1. HfTa2VO8 (C222), at 12 GPa: r2SCAN volume 12.1 Å³ per atom
2. UCo₄Sn (F4̄3m, no. 216), +1% uniaxial strain along [111]: HISS volume 13.3 Å³ per atom
3. Zr₃Ni₄ (I4/mmm, no. 139): r2SCAN volume 15.5 Å³ per atom
4. L12 SnNi₃ (Pm3̄m, no. 221): SevenNet-0 (machine-learned potential) volume 12.9 Å³ per atom [expt.: volume 13.03 Å³/atom (diffraction)]
5. antiperovskite Sc₃InN, +1.5% uniaxial strain along [001]: r2SCAN volume 17.9 Å³ per atom [expt.: unstrained Sc3InN (Pm-3m): volume 17.60 Å³/atom (diffraction)]
6. Mg₂Cd₂SeTe₃ (Amm2, no. 38): SOGGA volume 31.7 Å³ per atom
7. V2ZrTiSi4 (Pm): PET-OMAD-S (machine-learned potential) volume 14.4 Å³ per atom
8. Zr₃Rh₂PdAlIn₂ (Amm2, no. 38), +1% biaxial strain in the (001) plane: PBEsol volume 18.3 Å³ per atom
9. cubic perovskite SrNbO₃ (Pm3̄m, no. 221): r2SCAN volume 13.2 Å³ per atom [expt.: SrNbO3 (Pnma): volume 13.07 Å³/atom (diffraction)]
10. Sr₂AgO₂Br (R3̄m, no. 166): SevenNet-l3i5+D3(BJ) (machine-learned potential) volume 23.0 Å³ per atom
11. Ga₂B₂As₃Sb (P3m1, no. 156), +2% biaxial strain in the (10-10) plane: HSE06 volume 19.7 Å³ per atom
12. MgCdSn2O4 (Pmm2): HSE06+D3 volume 16.9 Å³ per atom
13. BaMg2Au2 (I4/mmm): PET-OMAD-S (machine-learned potential) volume 24.5 Å³ per atom
14. Y₃IrAl₃SnGe (P6̄, no. 174), -0.75% uniaxial strain along [11-20]: r2SCAN volume 20.7 Å³ per atom
15. Co₃Ni (I4/mmm, no. 139), at 2 GPa: PBEsol volume 10.3 Å³ per atom
16. CO₂ (P4₂/mnm, no. 136): optB86b-vdW volume 14.0 Å³ per atom [expt.: CO2 (Pa-3): volume 14.82 Å³/atom (150 K, diffraction)]